First-principles data

C6H2Br2N2O (space group P212121), at 1 GPa / HSE06+D3 / calculated band gap: 2.8 eV
C10H9N3 (space group P-1), at 0.5 GPa / rVV10 / calculated band gap: 2.4 eV
beta′-MoO3 (space group P2_1/c) / DFT (PBEsol) / calculated band gap: 1.3 eV [experiment: MoO3 (α): band gap = 3.0 eV (approximate, reported values vary from 2.7 to 3.2 eV)]
ZrAl2BaO6 (space group R32), at 3 GPa / DFT (LDA) / calculated band gap: 3.0 eV
MnCr3Se8 (space group R-3m), -4.5% biaxial strain in the (0001) plane / PBEsol+DMFT / calculated band gap: 0.0 eV
In3KI4 (space group Cmmm) / CAM-B3LYP / calculated band gap: 4.3 eV
Ga2Mg3P4 (space group C2/c), at 6 GPa / vdW-DF3-opt1 / calculated band gap: 0.5 eV
C10H10FeN4O10 (space group P-1) / PBEsol+DMFT / calculated band gap: 1.3 eV
LaYAl2 (space group Fm-3m) / DFT (PBEsol) / calculated band gap: 0.0 eV
Ti4Mn3Fe (space group I4/mmm), +1.6% uniaxial strain along [001] / DFT (PBEsol) / calculated band gap: 0.0 eV
Ni6Sc2B (space group Fm-3m), +2.4% uniaxial strain along [110], other dimensions held / hybrid DFT (HSE06) / calculated band gap: 0.0 eV
2H-InAs, +1% uniaxial strain along [0001] / hybrid DFT (HSE06) / calculated band gap: 0.4 eV [experiment: InAs (wurtzite, P63mc): band gap = 0.44 eV (nanostructure, 300 K, polarized photocurrent spectroscopy)]
Ni5Nb (space group F-43m), at 6 GPa / DFT (r2SCAN) / calculated band gap: 0.0 eV
Cd8GaSi (space group P1) / hybrid DFT (HSE06) / calculated band gap: 0.0 eV
SnLi4S4 (space group I-42m) / DD-RSH-CAM / calculated band gap: 4.7 eV [experiment: SnLi4S4 (orthorhombic, Pnma): band gap = 3.54 eV]
Fe7Ni (space group Pmmm), -2.25% biaxial strain in the (001) plane / DFT (LDA) / calculated band gap: 0.0 eV
Mg6GeO8 (space group Fm-3m), +1.6% biaxial strain in the (001) plane, other dimensions held / BLYP / calculated band gap: 4.4 eV
Bi2NiHf6 (space group P-62m) / DFT (LDA) / calculated band gap: 0.0 eV
C6Br4O6Ru2 (space group C2/m), at 8 GPa / evGW0@r²SCAN / calculated band gap: 4.6 eV
Ga5OsU (space group P4/mmm), +3% biaxial strain in the (100) plane / hybrid DFT (HSE06) / calculated band gap: 0.0 eV
TiSnSe4 (space group C2) / rev-vdW-DF2 / calculated band gap: 0.0 eV
Ni2Ru3Mo (space group Amm2), +2% uniaxial strain along [100] / rev-vdW-DF2 / calculated band gap: 0.0 eV
Mg4Hg3S6Se (space group R3m) / DFT (LDA) / calculated band gap: 0.4 eV
ZnTe (space group P6422), -3% biaxial strain in the (10-10) plane / hybrid DFT (HSE06) / calculated band gap: 1.2 eV [experiment: unstrained ZnTe (cubic, F-43m): band gap = 2.26 eV (300 K)]
Ge6H16O4P2 (space group P-1) / DD-r²SCANH / calculated band gap: 5.2 eV
monoclinic Ga2S3 (space group Cc), +3.6% biaxial strain in the (001) plane / GLLB-SC / calculated band gap: 3.4 eV [experiment: unstrained Ga2S3 (Cc): band gap = 3.2 eV]
TaZrHfSe6 (space group P3m1) / r²SCAN+D3(BJ) / calculated band gap: 0.0 eV
ZrCuAl (space group Imma) / r²SCAN+rVV10 / calculated band gap: 0.0 eV
KCN (space group R3m), at 5 GPa / hybrid DFT (HSE06) / calculated band gap: 6.4 eV
AgCuC8As6 (space group Cm) / r²SCAN+D3(BJ) / calculated band gap: 0.0 eV
CdH12TeO9 (space group R3), on the lattice of MgH12TeO9 / hybrid DFT (HSE06) / calculated band gap: 5.9 eV
FeMnCeGe2 (space group I-4m2) / DFT (LDA) / calculated band gap: 0.0 eV